1. Pt2SnSTe4Se (Cm): vdW-DF3-opt1 calculated energy band gap 0.00 eV
2. NbNiAl2 intermetallic (P4/mmm), (110)-oriented surface, 10.1 Å thick film: r2SCAN-L calculated energy band gap 0.00 eV
3. (100) Zn5Se2Te3 surface (Imm2), 8.3 Å thick film: DFT-LDA calculated energy band gap 1.95 eV
4. PbCsCl2Br (P4/mbm): optB86b-vdW calculated energy band gap 2.02 eV; vs experimental value: PbCsCl2Br (alloy, Pnma): band gap = 2.88 eV